Simulation summary

TiNbMo₂ (space group Fm-3m) / optB88-vdW / volume: 16 Å³ per atom
lithium nitrate (space group R-3c) / PBEsol / volume: 9 Å³ per atom
BaBiO₂Cl (space group Cmcm), biaxially strained by +1% in the (001) plane / LDA / volume: 21 Å³ per atom
cubic aluminum antimonide, biaxially strained by -4.5% in the (001) plane / LDA / volume: 27 Å³ per atom [observed: unstrained AlSb (F-43m): volume 28.86 Å³/atom (diffraction)]
3R graphite (carbon), input structure: variant 1 in space group R-3m / optB88-vdW / volume: 9 Å³ per atom [observed: volume 8.74 Å³/atom (diffraction)]
AgNiAsCl (space group R3m), under an applied pressure of 5 GPa / PET-OMAD-S (machine-learned potential) / volume: 16 Å³ per atom
In4PAs3 (space group R3m), at 1 GPa / PET-OMAD-S (machine-learned potential) / volume: 27 Å³ per atom
indium monotelluride (space group F-43m) / LDA / volume: 41 Å³ per atom [observed: InTe (Fm-3m): volume 29.22 Å³/atom (diffraction)]
β-GaSe (space group P63/mmc) / PBE+D3(BJ) / volume: 24 Å³ per atom [observed: volume 24.24 Å³/atom (diffraction)]
PdPtNi2 (space group R-3m) / EAM (force field) / volume: 13 Å³ per atom
wurtzite magnesium telluride (space group P6₃mc), biaxially strained by -3.6% in the (0001) plane / PBE / volume: 33 Å³ per atom [observed: unstrained MgTe (P63mc): volume 32.42 Å³/atom (diffraction)]
rock-salt zirconium nitride, biaxially strained by +1.5% in the (001) plane / AM05 / volume: 12 Å³ per atom [observed: unstrained ZrN (Fm-3m): volume 11.99 Å³/atom (diffraction)]
ZrWO5 (space group Pm) / PBEsol / volume: 14 Å³ per atom
AlB3N4 (space group Imm2), at 1 GPa / GFN1-xTB (tight binding) (remark: doubtful: it relaxed to a cell whose proportions differ from the given one's by over 8%) / volume: 11 Å³ per atom
Cd₂ZnS₃ (space group I-4m2), biaxially strained by -3% in the (001) plane / AM05 / volume: 23 Å³ per atom
ScGaO3 (space group Cm), -1.6% biaxial strain in the (010) plane / PBE / volume: 11 Å³ per atom
Ta4Ru2N3 (space group C2/m), +1.5% biaxial strain in the (001) plane / r2SCAN / volume: 13 Å³ per atom
Hf3ZrSe8 (space group Immm) / PBE / volume: 26 Å³ per atom
SnSi₂Ge₃ (space group C222), biaxially strained by -2% in the (001) plane / PET-OMat-S (machine-learned potential) / volume: 24 Å³ per atom
LaYAl₂O₆ (space group P-3m1) / PBE / volume: 13 Å³ per atom
CaPb₃ (space group Pm-3m) / PBEsol / volume: 29 Å³ per atom [observed: volume 29.25 Å³/atom (diffraction)]
HfZrO4 (space group I41/a), +1% biaxial strain in the (001) plane / r2SCAN / volume: 11 Å³ per atom
LiBGeO₄ (space group I-4), biaxially strained by -1.2% in the (001) plane / SevenNet-0 (machine-learned potential) / volume: 10 Å³ per atom [observed: unstrained LiBGeO4 (I-4): volume 9.99 Å³/atom (diffraction)]
NbS2 (space group R3m), at 8 GPa / PBE+D3(BJ) / volume: 17 Å³ per atom